Task: estimate the hybrid DFT (HSE06) result for MgBeInAsTe2 [P6_3mc].
Answer: calculated Eg (direct) 1.99 eV and calculated fundamental gap including spin–orbit effects 1.77 eV

Task: estimate the hybrid DFT (HSE06) result for ScAl4N5 [R3m].
Answer: calculated Eg (direct) 4.75 eV
In the lab, Sc0.20Al0.80N (wurtzite, P63mc) shows a band gap of 5.4 eV (film, optical absorption).